Calculations on S_O (site 2 of 2) in rhombohedral Y₃ScO₆ in R-3 (1 out of 24) with AM05 yield a calculated widest gap near the Fermi level of 4.024 eV and a calculated gap between filled and empty levels of 4.024 eV.

Calculations on Ba8AgAs5 in I-4 with HSE06 yield a calculated widest gap near the Fermi level of 1.519 eV and a calculated gap between filled and empty levels of 1.519 eV.

With HSE06, we obtain for Ge_As in monoclinic CsH₆AsC₂Se₂ in C2/c (1 out of 4) a calculated widest gap near the Fermi level of 1.869 eV, a calculated gap between filled and empty levels of 1.611 eV, a net spin moment of the cell of 1 μB and a largest spin moment on one atom of 0.297 μB.

Calculations on rhombohedral scandium sesquisulfide (Sc₂S₃) in R-3 with DD-PBE0 yield a calculated widest gap near the Fermi level of 2.284 eV and a calculated gap between filled and empty levels of 2.284 eV. As measured, Sc2S3 (Fddd) has a band gap of 2.8 eV.

Calculations on Bi_Te in orthorhombic W₂Se₃Te in Pmm2 (1 out of 4) with rVV10 (remark: doubtful: the moment doesn't fit the electron count, so bands are partly filled on this k-mesh) yield a calculated widest gap near the Fermi level of 0.479 eV and a calculated gap between filled and empty levels of 0.000 eV.

Calculations on Sc_Ta in fergusonite yttrium orthotantalate in C2/c (1 out of 4) with HSE06 yield a calculated widest gap near the Fermi level of 3.736 eV, a calculated gap between filled and empty levels of 1.823 eV, a net spin moment of the cell of 2 μB and a largest spin moment on one atom of 0.742 μB. When undoped YTaO4 (C2/c) is measured, the band gap is 5.0 eV (transmittance).

Calculations on Cu_Pd (site 2 of 2) in orthorhombic Ba₂CaPd₃O₆ in Fmmm (1 out of 6) with DD-r2SCANH yield a calculated widest gap near the Fermi level of 3.569 eV, a calculated gap between filled and empty levels of 3.569 eV, a net spin moment of the cell of 1 μB and a largest spin moment on one atom of 0.648 μB.

With HSE06+D3(BJ), we obtain for C_N (site 1 of 9) in triclinic BiN₉ in P-1 (1 out of 36) (remark: doubtful) a calculated widest gap near the Fermi level of 1.718 eV.

With HSE06, we obtain for triclinic Ba₂SrIn₂As₄ in P-1 a calculated widest gap near the Fermi level of 0.746 eV and a calculated gap between filled and empty levels of 0.746 eV.

Calculations on trigonal BaBePH in P3m1 with HSE06 yield a calculated widest gap near the Fermi level of 2.096 eV and a calculated gap between filled and empty levels of 2.096 eV.

Calculations on neutral V_Se (site 2 of 3) in trigonal In₄Se₃S in P-3m1 (48-atom host supercell) with HSE06+D3(BJ) yield a calculated widest gap near the Fermi level of 1.040 eV and a calculated gap between filled and empty levels of 1.040 eV.

With r²SCAN, we obtain for Cl_S in tetragonal CdHg₂ZnS₄ in I-42m (1 out of 16) a calculated widest gap near the Fermi level of 0.751 eV and a calculated gap between filled and empty levels of 0.000 eV.

With HSE06, we obtain for H_O in tetragonal BaCu₂O₂ in I4₁/amd (1 out of 12) a calculated widest gap near the Fermi level of 2.461 eV and a calculated gap between filled and empty levels of 0.000 eV.

With r2SCANh, we obtain for Bi_Mg in tetragonal Mg₂AgInS₄ in I-42m (1 out of 10) a calculated widest gap near the Fermi level of 2.438 eV and a largest spin moment on one atom of 0.030 μB.

Calculations on Ta_Zn in wurtzite zinc(II) selenide (12.5% Ta substitution) with HSE06 yield a calculated widest gap near the Fermi level of 1.202 eV, a net spin moment of the cell of 3 μB and a largest spin moment on one atom of 1.571 μB. Experiment gives undoped ZnSe (wurtzite, P63mc) a band gap of 2.8 eV (300 K, direct).

Calculations on trigonal disilver hydrogen phosphate (Ag₂HPO₄) in P3₁12 with r2SCAN+rVV10 yield a calculated widest gap near the Fermi level of 1.723 eV and a calculated gap between filled and empty levels of 1.723 eV.

Calculations on Pd_Sn in tetragonal distrontium stannate (Sr₂SnO₄) in P4₂/ncm (1 out of 4) with sX-LDA yield a calculated widest gap near the Fermi level of 2.556 eV and a calculated gap between filled and empty levels of 2.556 eV. In the lab, undoped Sr2SnO4 (Cmce) shows an optical gap of 4.6 eV (roughly, at an unstated temperature, by optical absorption).

Calculations on Ge substituting for O (3-fold site) in baddeleyite-type TiO2 in P21/c (6.25% Ge) with HSE06 yield a calculated widest gap near the Fermi level of 2.028 eV, a calculated gap between filled and empty levels of 0.517 eV, a net spin moment of the cell of 2 μB and a largest spin moment on one atom of 0.744 μB. As measured, undoped TiO2 (tetragonal) has a band gap of 3.1 eV.

Calculations on W_Ge in monoclinic Ge₂N₂O in Cm (1 out of 12) with HSE06 yield a calculated widest gap near the Fermi level of 2.342 eV, a calculated gap between filled and empty levels of 1.474 eV and a net spin moment of the cell of 2 μB.

Calculations on rhombohedral MgIn₂GeO₆ in R3 with HSE06 yield a calculated widest gap near the Fermi level of 3.819 eV and a calculated gap between filled and empty levels of 3.819 eV.

With PBEsol, we obtain for neutral Cuᵢ in tetragonal Sr₂ScO₃Cl in P4/nmm (28-atom host supercell) (remark: doubtful: the moment doesn't fit the electron count, so bands are partly filled on this k-mesh) a calculated widest gap near the Fermi level of 2.516 eV and a calculated gap between filled and empty levels of 0.000 eV.

Calculations on tetragonal LaAuO in P4/nmm with r2SCAN+rVV10 yield a calculated widest gap near the Fermi level of 0.424 eV and a calculated gap between filled and empty levels of 0.424 eV.

Calculations on Se_Te in trigonal ScAgTe₂ in P-3m1 (25% Se substitution) with HSE06 yield a calculated widest gap near the Fermi level of 0.900 eV and a calculated gap between filled and empty levels of 0.900 eV.

Calculations on neutral V_Ag in tetragonal KAgC₂ in P4/mmm (32-atom host supercell) with r²SCAN yield a calculated widest gap near the Fermi level of 2.330 eV and a calculated gap between filled and empty levels of 0.093 eV.

With HSE06, we obtain for Y_Bi in rhombohedral perovskite BiAlO₃ (1 out of 8) a calculated widest gap near the Fermi level of 4.199 eV and a calculated gap between filled and empty levels of 4.199 eV.

With PBEsol, we obtain for Sb_As in monoclinic BaPdAsO₅ in C2/c (1 out of 4) a calculated widest gap near the Fermi level of 1.117 eV and a calculated gap between filled and empty levels of 0.000 eV.

With r2SCANh, we obtain for S_F (6-fold site) in K2NiF4-type dipotassium tetrafluorozincate (1 out of 20) a calculated widest gap near the Fermi level of 3.487 eV, a calculated gap between filled and empty levels of 1.781 eV, a net spin moment of the cell of 1 μB and a largest spin moment on one atom of 0.613 μB.

With MN15-L, we obtain for trigonal Mg₂Cd₂S₃Se in P3m1 a calculated widest gap near the Fermi level of 1.994 eV and a calculated gap between filled and empty levels of 1.994 eV.

Calculations on Sn_S in cinnabar (mercuric sulfide) in P3₂21 (1 out of 12) with rVV10 yield a calculated widest gap near the Fermi level of 0.375 eV and a calculated gap between filled and empty levels of 0.375 eV. Measurements on undoped HgS (hexagonal, P3121) find a band gap of 2.0 eV (300 K).

With PBEsol, we obtain for H substituting for O in alpha-PbO2-type SnO2 in Pbcn (1 in 16) a calculated widest gap near the Fermi level of 1.805 eV and a calculated gap between filled and empty levels of 0.000 eV. When SnO2 (Pbcn) is measured, the band gap is 3.74 eV (film, optical transmission).

With r²SCAN, we obtain for neutral V_Pb (site 3 of 8) in monoclinic Pb₈S₃Se₃Te₂ in Pm (32-atom host supercell) (remark: doubtful: the cells may differ in a second way, such as a distortion that only some of them made, so their differences needn't come from the stated change) a calculated widest gap near the Fermi level of 0.878 eV and a calculated gap between filled and empty levels of 0.000 eV.

Calculations on Cu_Mn in tetragonal MnRh₂S₄ in I4₁/amd (1 out of 4) with HSE06 yield a calculated widest gap near the Fermi level of 1.089 eV, a net spin moment of the cell of 4 μB and a largest spin moment on one atom of 4.348 μB.